Simulation summary

formula  symmetry  system  functional  remark  result  experiment
rock salt LiI  -  -  MS2  -  volume 26.4 Å³/atom  volume = 27.00 Å³/atom (diffraction)
monoclinic K3Ta2AsS11  Cc  -  GGA-PBE  -  energy of formation -0.85 eV/atom  -
MAX-phase Ti2GaN  -  -  vdW-DF-cx  -  isotropic shear modulus 116 GPa; isotropic Young's modulus 284 GPa; isotropic Poisson's ratio 0.221; elastic constant C11 318 GPa; elastic constant C12 85.6 GPa; elastic constant C13 107 GPa  -
9R-BaRuO3  R-3m  -  HSE  -  energy of formation -1.87 eV/atom  -
Cs2ZnSn3Se8  P212121  on the r2SCAN+rVV10 structure  B3LYP  it relaxed far from the starting structure  calculated least direct gap 2.31 eV  band gap = 2.12 eV (orthorhombic)
tetragonal AuI  P4_2/ncm  -  PBE0  -  lattice constant a 4.791 Å; lattice constant c 14.310 Å  a = 4.35, c = 13.73 Å (tetragonal, powder)
Bi12SiO20  I23  -  BLYP  -  volume 17.5 Å³/atom  volume = 15.63 Å³/atom (diffraction)
tetragonal TmAu2  I4/mmm  -  PBE0  -  volume 20.1 Å³/atom  volume = 19.69 Å³/atom (diffraction)